| Compound | Symmetry | System | Theory | Remark | Result | observed |
|---|---|---|---|---|---|---|
| monoclinic C1 Li4 O6 Ti1 | C2 | -3% (001) biaxial strain, out-of-plane dimension fixed | MACE-MPA-0 (machine-learned potential) | - | ΔE vs. the undeformed cell 11.07 meV atom⁻¹; ⟨σ∥⟩ (tension positive) -6.099 GPa | - |
| tetragonal O4 Sb1 V1 | I4̄m2 | fixed SbTaO₄ cell | GGA-PBE | doubtful | density of electronic states g(E) within roughly 0.2 eV on either side of the Fermi level 0.124 states/eV per atom | - |
| WZ aluminium arsenide | - | - | GGA-PBEsol | - | longitudinal wave velocity of the polycrystalline aggregate 5.771 km s⁻¹; vt (polycrystal) 3.204 km s⁻¹; θD^el 373.9 K | AlAs (F-43m): longitudinal speed of sound 5.7 km/s (approximate, derived from GaAs/AlAs superlattice line frequencies with elastic model, along growth axis, Raman folded acoustic phonons); AlAs (cubic, F-43m): Debye temperature 417 K (300 K) |
| cubic Ca1 Fe1 O6 Sr1 Ta1 | F4̄3m | - | GGA-PBEsol | - | ΔHf -2.63 eV per atom | - |
| orthorhombic Al2 As2 In1 Sb1 | Imm2 | -0.8% uniaxial strain parallel to [010] | HSE | - | calculated minimum direct band gap 1.417 eV | - |
| CuSeO4 | Cmcm | +1.5% uniaxial strain along [100] | SevenNet-0 (machine-learned potential) | - | ΔE vs. the undeformed cell 0.813 meV atom⁻¹; axial stress under uniaxial loading (tensile positive) 1.356 GPa | - |
| tetragonal C1 N1 Nb1 Zr1 | P4/mmm | 4 GPa | GGA-PBEsol | - | relative change in volume ΔV/V0 -1.333 % | - |
| orthorhombic Mo-Ni compound MoNi₃ | Pmmn | - | GGA-PBEsol | - | mean atomic volume 11.4 A^3/atom | volume 11.90 Å³/atom (diffraction) |